First-principles data

Formula  Space group  System  lab value  Theory  Mean atomic volume [Å3/atom]
TiNb$_{2}$  P4/mmm  -  -  DFT (PBE)  17.7
CdCoMnSe$_{4}$  Imma  -  -  DFT (r2SCAN)  21.7
Fe$_{7}$Co  Im$\bar{3}$m  -  -  DFT (r2SCAN)  11.5
Cs$_{2}$MgBrCl$_{3}$  Pnma  -  -  DFT (r2SCAN)  35.9
Li5OCl3  P4/nmm  no spin  -  DFT (r2SCAN)  14.1
Th$_{3}$MnBi$_{4}$N$_{2}$  P4/nmm  -  -  DFT (r2SCAN)  25.9
CrNbV$_{2}$O$_{8}$  Cm  -  -  r²SCAN+U  10.4
PN$_{2}$  Pa$\bar{3}$  -  -  DFT (r2SCAN)  8.8
Y$_{2}$RhAs  Cmcm  -  -  DFT (PBE)  23.3
TlGaO$_{2}$  I$\bar{4}$2d  -  -  hybrid DFT (HSE06)  16.2
K$_{2}$PtBr$_{4}$  P4/mmm  -  -  rev-vdW-DF2  33.0
KCo$_{4}$O$_{8}$  R3m  -  -  DFT (r2SCAN)  13.4
KNb4O5F  P4/mmm  -  volume 13.15 Å³/atom (diffraction)  DFT (PBE)  13.5
Ta$_{2}$CN  R3m  -  -  DFT (r2SCAN)  11.0
AlSb  Pa$\bar{3}$  -  AlSb (F-43m): volume 28.86 Å³/atom (diffraction)  DFT (PBE)  27.4
Ba2Si2O5Cl2  R32  -  -  optB86b-vdW  19.1